* Cu₄Ba₃Sb₄ [P1̄, no. 2], Ni_Cu defect (3-fold site), site fraction 1/12: DFT-PBEsol lattice constant a 4.525 Å, cell parameter along the b axis 4.732 Å, c-axis length 13.48 Å, average distance from the dopant site to its 3 nearest neighbors 2.495 Å, volume change per atom -0.433 %
* Sc₄SbS₃ [P6₃/mmc, no. 194]: DFT-r2SCAN lattice constant a 3.766 Å, c-axis length 25.22 Å
* SnTi₃ [Pm3̄m, no. 221], Pt_Sn defect, 25% Pt doping: DFT-r2SCAN lattice constant a 4.112 Å, average distance from the dopant site to its 12 nearest neighbors 2.875 Å, volume change per atom -3.062 %
* HgZn2SSe2 [Cm]: DFT-HSE06 lattice constant a 13.51 Å, cell parameter along the b axis 4.051 Å, c-axis length 5.781 Å
* Ga₂InTe₂Se [Cm, no. 8]: r2SCAN+D3(BJ) lattice constant a 17.41 Å, cell parameter along the b axis 4.069 Å, c-axis length 10.97 Å, density 5.323 g/cm³, average nearest-neighbor distance 2.564 Å, β (conventional cell) 109.0 degrees
* Ni₅Cr [P6̄2m, no. 189], Pd_Ni defect (next to 3 Cr and 9 Ni), site fraction 1/30: DFT-r2SCAN lattice constant a 4.326 Å, c-axis length 4.092 Å, average distance from the dopant site to its 12 nearest neighbors 2.541 Å, volume change per atom 1.404 %
* La5Ge2Te [Fmmm]: DFT-PBEsol lattice constant a 11.55 Å, cell parameter along the b axis 11.55 Å, c-axis length 13.83 Å
* MgBaTe₂O₇ [Ama2, no. 40], Se_O defect (site 1 of 5), site fraction 1/28: DFT-HSE06 lattice constant a 5.640 Å, cell parameter along the b axis 15.70 Å, c-axis length 7.312 Å, average distance from the dopant site to its 2 nearest neighbors 2.560 Å, volume change per atom 3.429 %
* In₆Se₅S [P3m1, no. 156], Cl_S defect, site fraction 1/4: r2SCAN+D3(BJ) lattice constant a 4.012 Å, c-axis length 25.14 Å, average distance from the dopant site to its 3 nearest neighbors 2.754 Å, volume change per atom 0.703 %
* cobalt distannide [I4/mcm, no. 140]: DFT-r2SCAN lattice constant a 6.305 Å, c-axis length 5.437 Å [measured: a = 6.365, c = 5.457 Å (diffraction)]
* chalcopyrite copper gallium telluride, Hf_Cu defect, site fraction 1/8: DFT-r2SCAN lattice constant a 6.094 Å, c-axis length 12.19 Å, average distance from the dopant site to its 4 nearest neighbors 2.740 Å, volume change per atom 3.539 %
* BeB₂C₂ [Pmmn, no. 59], Al_B defect (site 3 of 3), site fraction 1/16: DFT-r2SCAN lattice constant a 5.509 Å, cell parameter along the b axis 6.129 Å, c-axis length 4.747 Å, average distance from the dopant site to its 3 nearest neighbors 1.804 Å, volume change per atom 3.062 %
* WAs2 [C2/m], Zn substituting for W, 1 in 12: DFT-r2SCAN lattice constant a 9.146 Å, cell parameter along the b axis 3.373 Å, c-axis length 7.688 Å, average distance from the dopant site to its 11 nearest neighbors 2.867 Å, volume change per atom 0.927 %
* Pd2Bi [P-62m]: DFT-r2SCAN lattice constant a 7.718 Å, c-axis length 3.282 Å
* MgRbH₂F [P4/mmm, no. 123]: DFT-r2SCAN lattice constant a 4.077 Å, c-axis length 4.098 Å
* TiPt4Se5Te5 [P3m1], P substituting for Te (site 2 of 5), 6.67% P: rVV10 lattice constant a 3.930 Å, c-axis length 27.34 Å, average distance from the dopant site to its 3 nearest neighbors 2.420 Å, volume change per atom -1.167 %
* BeAs₂ [C2/c, no. 15]: DFT-r2SCAN lattice constant a 10.70 Å, cell parameter along the b axis 10.70 Å, c-axis length 8.358 Å, β (conventional cell) 108.6 degrees
* Hf₃S₃Se₂Te, ultrathin sheet: DFT-HSE06 lattice constant a 3.730 Å, cell parameter along the b axis 19.34 Å, thickness between the outermost atoms 3.432 Å
* Al₂Pd₉Ti [P4/mmm, no. 123], Li_Pd defect (site 3 of 4), site fraction 1/36: DFT-r2SCAN lattice constant a 3.902 Å, c-axis length 11.46 Å, average distance from the dopant site to its 12 nearest neighbors 2.721 Å, volume change per atom -0.349 %
* Zn₄AgCa [F4̄3m, no. 216], Zr_Ca defect, site fraction 1/4: DFT-r2SCAN lattice constant a 7.381 Å, average distance from the dopant site to its 16 nearest neighbors 3.034 Å, volume change per atom -1.591 %
* TaAgCl₆ [R3̄, no. 148]: DFT-r2SCAN lattice constant a 6.306 Å, c-axis length 17.38 Å
* SnSi₄ [Imm2, no. 44], In_Sn defect, site fraction 1/10: DFT-r2SCAN lattice constant a 3.971 Å, cell parameter along the b axis 20.12 Å, c-axis length 5.678 Å, average distance from the dopant site to its 4 nearest neighbors 2.560 Å, volume change per atom -0.153 %
* SnBi₂FeO₆ [P2₁/c, no. 14]: DFT-HSE06 lattice constant a 5.521 Å, cell parameter along the b axis 6.027 Å, c-axis length 9.457 Å, density 8.829 g/cm³, average nearest-neighbor distance 2.098 Å, β (conventional cell) 124.6 degrees
* TlMgKSiTe₄ [I222, no. 23], Ag_Mg defect, site fraction 1/4: DFT-r2SCAN lattice constant a 7.133 Å, cell parameter along the b axis 8.469 Å, c-axis length 8.644 Å, average distance from the dopant site to its 4 nearest neighbors 2.826 Å, volume change per atom -0.251 %